Simulation summary

* ordered Sn0.5Si6.5C (P-42m, no. 111): DFT-r2SCAN enthalpy of formation 0.2 eV/atom
* Mg3P2 (C2/m), -2.4% biaxial strain in the (001) plane: DFT-PBEsol strain-induced change in total energy 9.432 meV atom⁻¹, average in-plane stress (tensile positive) -3.283 GPa
* FeCN2 (P6_3/mmc, no. 194): PBEsol+SOC (remark: not the ground state) net magnetic moment μ 1.0 μB/atom
* Sn4Se3Te (Cmmm), +2.4% biaxial strain in the (010) plane: DFT-PBEsol volume per atom 29 A^3/atom
* C4Br4S3 (P-1, no. 2): mTASK (remark: doubtful) directional harmonic mean hole mass ⟨1/m_h*⟩⁻¹ 4.724 m₀
* Ag2CuInS4 (Aem2, no. 39): PET-OMat-S (machine-learned potential) volume per atom 22 A^3/atom
* TiGa2 (Cmmm, no. 65), [010] axis strained uniaxially by -2.4%: DFT-PBEsol volume per atom 15 A^3/atom
* A15 Ta3Au (Pm-3n, no. 223), [110] axis strained uniaxially by +2.4%: DFT-r2SCAN D_calc 17.22 g/cm3, average nearest-neighbor distance 2.686 Å, min. Ta–1NN distance 2.601 Å, d_max from Ta to its first coordination shell 3.272 Å, average strain perpendicular to the loading direction -0.890 %
* KFeSe2 (C2/c, no. 15), (001) biaxial strain, ε = +1.5%: DFT (LDA) largest on-site spin moment 2.764 μB [lab value: unstrained KFeSe2 (C2/c): ordered moment = 3 μB (for Fe, moment perpendicular to chain)]
* GaB3N2As2 (Pmm2): EV93 (remark: doubtful) average high-frequency dielectric constant 13.88, direction-averaged n(0) 3.725
* CsCuSe (Cmcm, no. 63): DFT-PBEsol Debye temperature (elastic) 122.6 K
* LaCuNiGe2 (I-4m2, no. 119): MACE-MPA-0 (machine-learned potential) enthalpy of formation -0.6 eV/atom
* Fe2InSi (P4/mmm), spins alternating (100) planes: DFT-PBEsol D_calc 8.408 g/cm3, average nearest-neighbor distance 2.463 Å
* SrCuGe3 (I4mm, no. 107): PET-OMAD-S (machine-learned potential) (remark: without LO-TO splitting) top zone-centre optical mode 214 cm-1
* C22H24O4 (P-1): rVV10 (remark: doubtful: the cell isn't fully relaxed) wavenumber of the lowest-lying optical phonon at the Brillouin zone centre (negative if imaginary) 22.00 cm-1
* scheelite-type BaWO4 (I4_1/a, no. 88), +2.25% [001]/[110] shear strain: PET-MAD-S 1.6 (machine-learned potential) strain-induced change in total energy 0.712 meV atom⁻¹, stress in shear 0.599 GPa
* C10H10Br4N2Pt (C2/m, no. 12): r2SCAN+D3(BJ) volume per atom 12 A^3/atom
* Sc5Co4In (P4/mmm, no. 123): DFT-r2SCAN (remark: doubtful) density of states within about 0.2 eV of the Fermi energy 0.338 states/eV per atom, spin polarisation near the Fermi level 17.53 %
* La2ZnPtO6 (C2/m, no. 12): DFT-PBEsol minimum nearest-neighbour distance for Pt 2.011 Å
* PbCd2SnS4 (Pmmm): optPBE-vdW density of states within about 0.2 eV of the Fermi energy 0.165 states/eV per atom
* Ti3Ag3Au (Cmcm), Cmcm order with 56% unlike pairs: DFT-r2SCAN density of states within about 0.4 eV of the Fermi energy 0.535 states/eV per atom, spin polarisation near the Fermi level 12.88 %, largest on-site spin moment 0.522 μB
* Gd2S3-type Y2O3 (Pnma, no. 62): DFT-PBEsol volume per atom 13 A^3/atom [lab value: Y2O3 (Ia-3): volume = 14.90 Å³/atom (295 K, diffraction)]
* InGaSe2Te (Cm, no. 8): PET-OMAD-S (machine-learned potential) (remark: doubtful: it includes the strain energy of another functional's geometry) enthalpy of formation -0.4 eV/atom
* VTaCSe2 (P3m1, no. 156): HSE06+D3(BJ) density of states within about 0.2 eV of the Fermi energy 0.156 states/eV per atom, Hill-averaged shear modulus G_H 78.69 GPa, Young's modulus (Voigt–Reuss–Hill average) 186.4 GPa, elastic constant C11 313.2 GPa, elastic constant C12 54.38 GPa, elastic constant C13 28.54 GPa